DFT results

Task: estimate the DD-RSH-CAM result for the point defect Hf_{Zr}^× in Hf2ZrSiC4 in P3m1 (supercell size: 32 atoms).
Answer: calculated widest gap near the Fermi level 1.758 eV and calculated gap between filled and empty levels 1.758 eV

As measured, PbSnS3 (Pnma) has a band gap of 1.05 eV (orthorhombic).
Task: estimate the HSE06 result for suredaite (PbSnS3).
Answer: calculated widest gap near the Fermi level 1.606 eV and calculated gap between filled and empty levels 1.606 eV

In the lab, undoped Ga2SeTe2 (defect zincblende with ordered vacancy planes, F-43m) shows a band gap of 1.22 eV (optical transmission and reflectance).
Task: estimate the HSE06 result for the point defect Pb_{Ga} (next to 1 Se and 3 Te) in Ga2SeTe2 in Cm (1 in every 12 substituted).
Answer: calculated widest gap near the Fermi level 0.577 eV and calculated gap between filled and empty levels 0.000 eV

Task: estimate the HSE06 result for the point defect Vac_{Y}^× (site 2 of 2) in YScAlN3 in P3m1 (supercell size: 48 atoms).
Answer: calculated widest gap near the Fermi level 1.224 eV and calculated gap between filled and empty levels 0.000 eV

Q: What does rev-vdW-DF2 give for Cd7HgS4Se4 in P1?
A: The calculated widest gap near the Fermi level is 0.454 eV and the calculated gap between filled and empty levels is 0.454 eV.

Task: estimate the r²SCAN+SOC result for NaHg11S12 in C2.
Answer: calculated widest gap near the Fermi level 1.437 eV and calculated gap between filled and empty levels 0.000 eV

Task: estimate the r²SCAN result for the point defect O_{i}^× in Cd5S2Se3 in C2 (supercell size: 40 atoms).
Answer: calculated widest gap near the Fermi level 0.986 eV and calculated gap between filled and empty levels 0.986 eV

In experiments on undoped Ga2S3 (Cc), the band gap is 3.2 eV.
Task: estimate the HISS result for the point defect Mn_{Ga} (site 1 of 2) in monoclinic Ga2S3 in Cc (1 in every 24 substituted).
Answer: calculated widest gap near the Fermi level 2.155 eV, net spin moment of the cell 4 μB and largest spin moment on one atom 4.460 μB

Q: What does CAM-B3LYP give for TiSnSSe3 in P3m1?
A: The calculated widest gap near the Fermi level is 3.502 eV and the calculated gap between filled and empty levels is 3.502 eV.

Experiment gives undoped SnS2 (CdI2 type, berndtite, P-3m1) a band gap of 2.2 eV.
Q: What does r²SCAN+D3(BJ) give for Ca substituting for Sn (site 2 of 2) in SnS2 in R-3m (1 in 12) (remark: doubtful: the cell, or its vacuum, may be too small for this result)?
A: The calculated widest gap near the Fermi level is 0.910 eV and the calculated gap between filled and empty levels is 0.288 eV.

As measured, undoped Cs2P2MnSe6 (P21/c) has a band gap of 2.19 eV (powder, 295 K, diffuse reflectance).
Q: What does r²SCAN+rVV10 give for the point defect As_{Se} (site 2 of 3) in Cs2P2MnSe6 in P2_1/c (As doping level: 8.33%)?
A: The calculated widest gap near the Fermi level is 0.769 eV and the calculated gap between filled and empty levels is 0.769 eV.

Task: estimate the DD-PBE0 result for Sc substituting for In in Mg2AgInTe4 in I-42m (1 in 5).
Answer: calculated widest gap near the Fermi level 2.249 eV and calculated gap between filled and empty levels 2.249 eV